Crystal; Space group; Case; Functional; Volume [Å³ per atom]; experiment
magnesium beryllium arsenide MgBe2As2; #164; -; r2SCAN; 15.9; -
calcium iron technetium oxide Ca2FeTcO6; #14; -; r2SCAN; 11.2; -
MgTi(BO3)2; R-3; -; r2SCANh; 9.0; -
Y4FeGa12 intermetallic; #229; -; PBE; 18.8; volume = 18.48 Å³/atom (298 K, diffraction)
AgScSeS; R3m; -; HSE06; 22.5; -
Ag5Ni2Sb2O10; #12; -; r2SCAN; 13.8; -
cesium thallium telluride CsTlTe2; #140; -; r2SCAN+rVV10; 39.4; -
rubidium cobalt oxide Rb2CoO3; #12; -; r2SCAN; 19.5; -
Ta2Os2Ga intermetallic; #166; -; r2SCAN; 15.6; -
Be3B2O6; #157; -; r2SCAN; 7.2; -
potassium barium oxide K2BaO2; #137; -; HSE06; 24.0; -
Na3In3Te2Se4; #160; -; PBEsol; 25.8; -
iron ruthenium fluoride FeRuF6; #2; -; r2SCAN+rVV10; 12.9; -
barium copper molybdenum oxide Ba2CuMoO6; #139; -; r2SCAN+U; 13.4; -
Sc2Pb intermetallic; #194; -; r2SCAN; 23.5; -
potassium nitrite; #8; -; HSE06; 19.0; volume = 18.41 Å³/atom (diffraction)
calcium lanthanum carbide Ca6La3C; #166; -; PBE; 37.0; -
silver molybdenum fluoride Ag3Mo3F22; #83; -; r2SCAN+U; 17.1; -
YCoAl intermetallic; #63; -; PBE; 17.4; -
zirconium ruthenium platinum antimonide Zr2RuPtSb2; #160; -; r2SCAN; 21.3; -
Ge2RuI6; #148; -; r2SCAN+rVV10; 33.4; -
sodium silver antimonide Na2AgSb; #194; -; r2SCAN+rVV10; 24.7; Na2AgSb (Cmcm): volume = 26.50 Å³/atom (diffraction)
Ag2SnCl6; P-31c; -; r2SCAN+rVV10; 24.2; -
Sr3Sc2Si3O12; #230; -; r2SCAN; 12.3; -
zirconium thallium boride ZrTlB; #187; -; r2SCAN; 17.5; -
lithium vanadium oxide Li2VO3; #70; -; r2SCAN+U; 8.5; -
bismuth cadmium oxide Bi2Cd3O6; #2; -; r2SCAN; 16.3; -
ScVRe; Imma; no spin; r2SCAN; 16.7; -
lanthanum telluride La3Te4; #220; -; r2SCAN+rVV10; 32.2; volume = 31.79 Å³/atom (diffraction)
barium beryllium oxide BaBeO2; #227; -; HSE06; 12.6; -
manganese monochloride; #166; -; r2SCAN+U+rVV10; 21.6; -
K3AsF6; #12; -; r2SCAN; 19.0; -